MoReS₂Te₂, atomically thin sheet, -2.4% uniaxial strain along a shortest lattice vector by GGA-PBE (remark: doubtful) -> work function Φ 3.71 eV
Fe6GeAs (R-3m) by PET-OMat-S (machine-learned potential) (remark: without LO-TO splitting) -> highest-frequency Γ mode without LO–TO splitting 264 1/cm
β-Sn (I41/amd), at 1 GPa by GGA-PBEsol -> lattice parameter a 5.778 Å, lattice constant c 3.153 Å, density ρ 7.491 g/cc, mean nearest-neighbour distance 2.995 Å, min. Sn–1NN distance 2.995 Å, maximum first-shell bond length around tin 3.153 Å [experimental value: Sn (A5, I41/amd) at ambient pressure: density = 7.3 g/cm³ (298 K); Sn (white, tetragonal, I41/amd) at ambient pressure: a = 5.82, c = 3.17 Å]
w-boron nitride (P6₃mc), +1.2% uniaxial strain along [1-100] by GGA-PBE -> lattice parameter a 2.577 Å, lattice constant c 4.223 Å, density ρ 3.416 g/cc, mean nearest-neighbour distance 1.571 Å, min. B–1NN distance 1.571 Å, maximum first-shell bond length around boron 1.582 Å [experimental value: unstrained BN (w-BN (wurtzite), P63mc): density = 3.454 g/cm³; unstrained BN (wurtzite (B4), P63mc): a = 2.55, c = 4.215 Å (X-ray powder diffraction)]
cubic perovskite SrNbO₃ by DFT-LDA -> V/N 12.8 Å3/atom [experimental value: SrNbO3 (Pnma): volume = 13.07 Å³/atom (diffraction)]
hcp Ru (P63/mmc) by rev-vdW-DF2 -> V/N 13.6 Å3/atom [experimental value: volume = 13.55 Å³/atom (diffraction)]
Zn₆SeTe₅ (P3m1), +1% uniaxial strain along [1-100] by GGA-PBEsol -> lattice parameter a 4.262 Å, lattice constant c 20.85 Å, density ρ 5.654 g/cc, mean nearest-neighbour distance 2.582 Å, min. Te–1NN distance 2.614 Å, maximum first-shell bond length around tellurium 2.638 Å
GaTaCl8 (P2) by LAK (remark: doubtful) -> CBM effective mass 4.31 m_e